Calculated properties

compound; symmetry; case; theory; remark; result; measured
tetragonal Cu1 Hf1 Pd1; No. 107; -; r2SCAN; -; atomic volume 15.9 Å³ per atom; -
trigonal Mg1 Se3 Sn2; No. 164; -; SCAN+rVV10; -; heat of formation -0.67 eV atom⁻¹; -
rhombohedral Hg1 Mg1 S2; No. 166; +1% biaxial strain in the (0001) plane; SCAN+rVV10; -; "E_strain 0.944 meV/atom; average in-plane stress (tensile positive) 0.759 GPa"; -
Ba2ZrGeO6; P4/mmm; -; PBEsol; -; atomic volume 13.3 Å³ per atom; -
orthorhombic Br1 Cl1 O4 Pb2 Sb2; No. 38; +1.6% uniaxial strain along [001]; sX-LDA; -; computed E_g (direct) 2.589 eV; -
hexagonal As1 Rb2 Sb1 Zn2; No. 187; -; PBEsol; -; bulk modulus B 30 GPa; -
tetragonal indium orthophosphate; No. 141; on the lattice of LuPO4; HSE06+BSE; -; index of refraction at 589 nm (excitons included) 1.895; unstrained InPO4 (orthorhombic, Cmcm): refractive index 1.618 (middle principal value)
rhombohedral Al5 As5 Ga2 P2; No. 160; -; RS-DDH; -; computed E_g (direct) 2.069 eV; -
hexagonal Ge1 Ni3 Pd3 Si2; No. 174; -; r2SCAN; -; density of states within about 0.2 eV of the Fermi energy 0.251 states/eV per atom; -
orthorhombic Ba2 Ge1 Sn1; No. 38; +2.25% biaxial strain in the (001) plane; r²SCAN+SOC; -; computed VBM–CBM gap 0.00 eV; -
hexagonal Cu2 In3 La1; No. 191; -; HSEsol; -; computed VBM–CBM gap 0.00 eV; -
cubic Ni3 Sb1; No. 221; -; r2SCAN; -; atomic volume 12.6 Å³ per atom; Ni3 Sb1 (Pmmn): volume 13.02 Å³/atom (diffraction)
rhombohedral Ge1 Ta2 Ti3; No. 166; -; r2SCAN; -; atomic volume 16.6 Å³ per atom; -
orthorhombic Cd2 Hg1 S2 Te1; No. 44; +3% biaxial strain in the (010) plane, other dimensions held; LDA; -; "E_strain 18.41 meV/atom; average in-plane stress (tensile positive) 3.379 GPa"; -
MgHf4InN2; P-6m2; on the lattice of MgTi4InN2; HSE06; -; density of states within about 0.2 eV of the Fermi energy 0.280 states/eV per atom; -
tetragonal Mo1 Ru1 V2; No. 123; -; PET-OMAD-S (machine-learned potential); -; bulk modulus B 238 GPa; -
orthorhombic Al3 In1 P3 Sb1; No. 25; -; HSE06; -; computed VBM–CBM gap 1.52 eV; -
cubic K1 Mg4 Sr1; No. 216; -; PET-OMAD-S (machine-learned potential); -; atomic volume 31.5 Å³ per atom; -
trigonal Cs2 S3 Te1 Y2; No. 156; -; DD-RSH-CAM; -; computed VBM–CBM gap 2.21 eV; -
rhombohedral Co3 Cu1 Mn1 Zr1; No. 160; -; SevenNet-l3i5 (machine-learned potential); -; atomic volume 13.0 Å³ per atom; -
orthorhombic Pd1 Zn3; No. 63; -; r2SCAN; -; "a-axis lattice constant 5.363 Å; b 9.424 Å; c-axis lattice parameter 4.426 Å; density 8.984 g/cm3; average nearest-neighbor distance 2.653 Å"; -
tetragonal Au2 Hg1 Si1 Te4; No. 121; -; AM05; doubtful: it includes the strain energy of another functional's geometry; heat of formation -0.05 eV atom⁻¹; -
monoclinic Al1 Au2 Mg2; No. 12; -; EAM (force field); doubtful: it relaxed to a cell whose proportions differ from the given one's by over 8%; atomic volume 20.4 Å³ per atom; -
orthorhombic Ag1 Ba1 La1 S3; No. 63; -; HSE06; -; computed VBM–CBM gap 2.70 eV; -